Benchmark for Ca2Co2O5 (Pbcm)

Volume
- calculated, r²SCAN+U: 11.88 Å³/atom
- measured: 12.01 Å³/atom (300 K, diffraction)
- measured: 11.94 Å³/atom (100 K, diffraction)